CaCu4P2 in R-3m by MACE-MPA-0 (machine-learned potential) (remark: without LO-TO splitting) => highest optical phonon frequency at Γ 270 cm-1
CaMnCoP₂ in I4̄m2, no. 119 by PBEsol => theoretical density 5.117 g/cm3, nearest-neighbor distance averaged over all atoms 2.355 Å, cell length a 3.795 Å, unit cell dimension c 9.729 Å, mean Ca-site bond distance (CN = 22) 3.222 Å
SrCu₂Ga in R3̄m, no. 166 by r2SCAN => phonon-limited in-plane resistivity ρab at 300 K 10.13 μΩ-cm, ρph(300 K) along c 95.40 μΩ-cm, electron-phonon mass enhancement parameter λ 0.452, electron mean free path (EMFP) at 300 K 8.573 nm
Cd₃Pb₂STe₄ in R3m, no. 160 by PET-OMAD-S (machine-learned potential) (remark: without LO-TO splitting) => highest optical phonon frequency at Γ 177 cm-1
Cu2CdPbS4 in I-42m, on the lattice of Cu2CdGeS4 by r2SCAN => min. optical phonon freq. at Γ (imag. as negative) 38.12 cm-1
Cs₂SrPbCl₆ in Fm3̄m, no. 225 by r2SCAN+D3(BJ) (remark: doubtful: it includes the strain energy of another functional's geometry) => formation energy per atom -2.2 eV per atom
BeZnSe2 in P-4m2, -1% uniaxial strain along [001] by HSE06 => calculated lowest direct band-gap energy E_dir 3.561 eV
montroydite (HgO), (001) plane strained biaxially by +1% by HSE06+D3 => min. optical phonon freq. at Γ (imag. as negative) 37.12 cm-1
GaAlTe₂Se in Cmc2₁, no. 36 by LDA => formation energy per atom -0.4 eV per atom
Ag₃Si in Cmmm, no. 65 by r2SCAN+SOC => calculated band gap 0.0 eV
SrBi2S6 in P-31m, +1% uniaxial strain along [1-100] by r2SCAN => mean transverse normal strain -0.406 %
TiCrIr₆ in P4/mmm, no. 123 by WC => net magnetic moment μ 0.1 Bohr magnetons per atom
PbSnSSe in P2/m, no. 10, under uniaxial strain of -1.5% in the [100] direction by PET-OMat-S (machine-learned potential) (remark: without LO-TO splitting) => highest optical phonon frequency at Γ 196 cm-1
NiAs-type TiSe, (112̄0) plane strained biaxially by -2% by HISS => average volume per atom 16 Å³/atom [measured: unstrained TiSe (P63/mmc): volume 17.06 Å³/atom (diffraction)]
LuCoIn₅ in P4/mmm, no. 123 by MACE-MPA-0 (machine-learned potential) => min. optical phonon freq. at Γ (imag. as negative) 64.73 cm-1
Ti₆PtAl in Pm3̄, no. 200 by r2SCAN+SOC => N(E) within ~0.2 eV of EF 1.330 states/eV per atom
Cs₄TlBr₅ in I4, no. 79 by HSE06 => average volume per atom 48 Å³/atom
CdHg4Se3Te2 in Imm2, +1.6% biaxial strain in the (001) plane by r2SCAN => average volume per atom 32 Å³/atom
Al₈Ge in I4/mmm, no. 139 by PET-MAD-S 1.6 (machine-learned potential) => VRH shear modulus G 24.64 GPa, isotropic Young's modulus in the Voigt–Reuss–Hill (VRH) scheme 67.14 GPa, C11 116.8 GPa, C12 59.71 GPa, C13 68.39 GPa, C33 105.5 GPa
BaSrLa₄Zn₂O₁₀ in I422, no. 97 by r2SCAN+D3(BJ)-ATM => calculated lowest direct band-gap energy E_dir 3.928 eV
CaSbS₂Br in C2/m, no. 12 by rev-vdW-DF2 => average volume per atom 27 Å³/atom
CuBC4N4 in P-43m, +2.4% biaxial strain in the (111) plane by PBEsol => min. optical phonon freq. at Γ (imag. as negative) 95.04 cm-1, average high-frequency dielectric constant 3.241, direction-averaged n(0) 1.800, double refraction (ne − no) -0.029
Nb₄B₂SnSe in P6̄m2, no. 187, lattice parameters set to Nb₄B₂SnS values by r2SCAN => min. optical phonon freq. at Γ (imag. as negative) 97.86 cm-1
Cu₂ZnSnS₄ in I4̄, no. 82, under uniaxial strain of +1% in the [001] direction by HSE12s => min. optical phonon freq. at Γ (imag. as negative) 75.70 cm-1
Tl4IrO4 in C2/m by MACE-MPA-0 (machine-learned potential) (remark: doubtful: it relaxed to a cell whose proportions differ from the given one's by over 8%; without LO-TO splitting) => highest optical phonon frequency at Γ 617 cm-1
LiIn2AsTe2 in I-4m2 by PET-OMAD-S (machine-learned potential) => formation energy per atom -0.4 eV per atom
Pd₂AuIn in P4/mmm, no. 123 by MACE-MPA-0 (machine-learned potential) => K0 133 GPa
MgO in Fm-3m, +0.5% uniaxial strain along [111] by r2SCAN => average volume per atom 9 Å³/atom [measured: unstrained MgO (Fm-3m): volume 9.35 Å³/atom (300 K, diffraction)]
Mg₂C₃ in C2/m, no. 12 by r2SCAN => min. optical phonon freq. at Γ (imag. as negative) 232.3 cm-1
BaSrCdBr₆ in Imm2, no. 44 by PBEsol => formation energy per atom -1.8 eV per atom
Hf₂CO in P4/mmm, no. 123 by r2SCAN+rVV10 => N(E) within ~0.2 eV of EF 0.317 states/eV per atom, average band velocity magnitude at EF 8.328 10⁵ m/s
TaNb₃AsBi₃ in Pmm2, no. 25, under uniaxial strain of -2.4% in the [010] direction by optB86b-vdW => N(E) within ~0.2 eV of EF 0.305 states/eV per atom